Computed values

Task: estimate the r²SCAN result for TiNiSi-type MnCoGe.
Answer: E_f -0.22 eV atom⁻¹

Task: estimate the r²SCAN result for TeO2 (tellurium(IV) oxide) in No. 152.
Answer: volume 15.8 Å^3/atom
Experiment gives TeO2 (P41212) a volume of 14.70 Å³/atom (diffraction).

Q: What does r²SCAN give for zinc-blende aluminium arsenide?
A: The net magnetization is 0.00 μ_B/atom.

Task: estimate the r²SCAN result for Tm2O2Se (thulium oxide selenide) in No. 139.
Answer: volume 16.7 Å^3/atom

Q: What does r²SCAN+rVV10 give for Cs2Te5 in No. 63?
A: The mass density is 5.14 g/cm^3, the energy above the convex hull of competing phases is -16 meV atom⁻¹ and the cohesive energy (E_coh) is 2.70 eV atom⁻¹.

Q: What does HSE06+D3 give for PbHg2SeS2 in R3m?
A: The calculated Eg (direct) is 1.32 eV, the mass density is 7.87 g/cm^3 and the energy above the convex hull of competing phases is 31 meV atom⁻¹.

Task: estimate the Boltzmann equation in r²SCAN+D4, with Cl's mass set to 79.9 result for LuSCl in No. 60 (temperature: 300, mass of: Cl, mass: 79.9).
Answer: share of κ_lat due to interband phonon tunnelling at 300 K (r2SCAN, Boltzmann equation, mass substitution on one element) 9 %, 4-phonon to total scattering rate ratio τ_4ph⁻¹/τ_tot⁻¹ for heat-carrying modes with one element's mass rescaled (phonon BTE, r2SCAN, 300 K) 14 % and phonon MFP at 50% κL accumulation at 300 K from the r2SCAN BTE with the atomic mass of one element modified 47.7 nm

Q: What does r²SCAN, from the Fermi surface give for La3Cu4P4O2 in No. 139?
A: The ⟨ωp⟩ is 2.69 eV.

Q: What does isotropic Eliashberg theory in r²SCAN give for indium(II) telluride-II?
A: The r2SCAN superconducting transition temperature from isotropic Eliashberg theory is 3.4 K.
Measurements on it find a superconducting temperature of 2.2 K (B1).

Q: What does r²SCAN give for RhCuZn2 in No. 225?
A: The net magnetization is 0.00 μ_B/atom.

Q: What does r²SCAN give for InZrTe2 in No. 187 (remark: the magnetic order is undecided)?
A: The max. atomic moment is 0.49 Bohr magnetons, the magnetisation μ0M is 0.09 T, the magnitude of the spin polarization at the Fermi level is 49 % and the energy gain of the FM state over the most stable alternative spin configuration is 3.8 meV per magnetic atom.

Task: estimate the r²SCAN result for Li3MgZrN3 in No. 160.
Answer: electronic dielectric constant 6.04, lowest optical phonon frequency ω_opt(Γ) 130 cm⁻¹, top of the phonon spectrum at Γ with the LO–TO correction applied 700 cm⁻¹, lowest polar phonon frequency 130 cm⁻¹ and Δn(0) 2.84

Q: What does r²SCAN give for pyrochlore lutetium stannate (remark: without LO-TO splitting)?
A: The ω_max(Γ) is 764 cm⁻¹.

Q: What does r²SCAN give for Na3BN2 in No. 12?
A: The electronic dielectric constant is 3.14.

Q: What does r²SCAN+rVV10 give for ZnInAsTe in Pmn21?
A: The E_f is -0.44 eV atom⁻¹.

Q: What does HSE06 give for Nd2MgTi4O12 in No. 6 (remark: 4f levels left out)?
A: The calculated band gap is 4.53 eV.

Q: What does PBE give for PaFe2Si2 in No. 139?
A: The mass density is 8.95 g/cm^3, the energy above the convex hull of competing phases is -78 meV atom⁻¹, the cohesive energy (E_coh) is 5.87 eV atom⁻¹ and the N(EF) is 0.69 per eV per atom.

Task: estimate the r²SCAN, for the best-conducting or the mean polarisation result for BaSn3 in P63/mmc.
Answer: energy ħω_pl of the lowest plasma resonance (highest-conductivity or mean polarisation) 11.26 eV

Task: estimate the r²SCAN+rVV10 result for AgFeSe2 in No. 33.
Answer: E_f -0.28 eV atom⁻¹

Task: estimate the HSE06 result for K2Ti(BO3)2 in No. 166 (remark: without LO-TO splitting).
Answer: ω_max(Γ) 1206 cm⁻¹

Q: What does r²SCAN give for CsLaS6 in No. 125?
A: The mass density is 3.61 g/cm^3, the energy above the convex hull of competing phases is 66 meV atom⁻¹ and the cohesive energy (E_coh) is 3.87 eV atom⁻¹.

Task: estimate the r²SCAN+rVV10 result for CsBeCl3 in No. 38.
Answer: mass density 3.27 g/cm^3, energy above the convex hull of competing phases 63 meV atom⁻¹ and cohesive energy (E_coh) 3.71 eV atom⁻¹

Task: estimate the a calculation of effective masses (r²SCAN on HSE06's structure, without spin-orbit coupling) result for YAgS2 in No. 109.
Answer: r²SCAN mean hole effective mass mh* 0.63 m₀, DOS effective mass of electrons mde 0.29 m₀, smallest principal value of the conduction-band effective mass tensor 0.23 m₀, electron effective mass in the heaviest direction 0.34 m₀, splitting between the lowest and next conduction bands at the conduction band minimum 0.37 eV and m*_DOS,h 2.02 m₀

Q: What does DD-r²SCANH with spin-orbit coupling give for NaLiNb2O6 in R3?
A: The excess of the smallest direct bandgap over the fundamental bandgap at the DD-r2SCANH level is 0.05 eV.